How well do first-principles methods describe CeRhPb (P-62m)?

Lattice constant c
- lab: 4.027 Å
- calculated, DFT-PBEsol: 4.011 Å

Lattice constant a
- lab: 7.671 Å
- calculated, DFT-PBEsol: 7.539 Å